First-principles data

Ti2InN in P63/mmc was studied in PET-MAD-S 1.6 (machine-learned potential), where its energy of formation equals -1.25 eV per atom.

Within PET-OMat-S (machine-learned potential), ZnCdHg2S2Te2 in P3m1 (1/1 superlattice) is found to have a volume of 29.9 Å³ per atom.

Measurements on Ag (Fm-3m) find a plasma energy of 9.2 eV (Drude fit with constant interband permittivity). Within PW91, Ag in Fm-3m is found to have a Drude plasma energy (mean over directions) of 9.092 eV and a resistivity times mean free path, ρλ (mean over directions) of 8.689 10⁻¹⁶ Ω m².

Au2Bi2PNCl2 in R3m (1 + 1 superlattice) was studied in DFT (LDA), where its density of states within about 0.4 eV of the Fermi level equals 0.375 states/eV per atom.

Within HSE06@PBE, a 2D sheet of PtSe2 (platinum diselenide) (double layer, interlayer rotation 180°, Se over a subsurface Se site) is found to have a calculated band gap of 0.80 eV.

A 2D sheet of SnS2 (tin disulfide) (double layer, interlayer rotation 180°, S over a subsurface S site) was studied in DFT-PBEsol, where its calculated band gap equals 1.37 eV.

InGaAlAs2Sb in Pmm2 (1/1 superlattice) was studied in DFT-PBE, where its density equals 4.825 g/cm³, its mean distance to the nearest neighbour equals 2.576 Å, its lattice constant a equals 4.264 Å, its lattice constant b equals 4.289 Å, its lattice constant c equals 18.18 Å and its mean distance from Ga to its 4 nearest neighbours equals 2.572 Å.

Mg2AuAgCd2 in P-6m2 was studied in DFT-PBE, where its density equals 7.968 g/cm³, its mean distance to the nearest neighbour equals 2.846 Å, its lattice constant a equals 4.801 Å, its lattice constant c equals 6.037 Å and its mean distance from Cd to its 11 nearest neighbours equals 3.026 Å.

TiPtGe2 in Pmn21 was studied in DFT-PBEsol, where its calculated band gap equals 0.00 eV.

BaSrTiRuO6 in P4mm (1/1 superlattice) was studied in SevenNet-0 (machine-learned potential), where its highest zone-centre vibration of the computed cell equals 612.0 cm⁻¹.

PdNiGeSi in Pmm2 was studied in SevenNet-0 (machine-learned potential), where its bulk modulus equals 177 GPa.

As measured, NiCoSi (Pnma) has a = 4.964 Å (powder, Guinier X-ray diffraction, on the paper's own axes). Within DFT-PBEsol, NiCoSi in Pnma is found to have a density of 7.735 g/cm³, a mean distance to the nearest neighbour of 2.292 Å, a lattice constant a of 4.853 Å, a lattice constant b of 3.690 Å, a lattice constant c of 6.987 Å and a mean distance from Ni to its 16 nearest neighbours of 2.676 Å.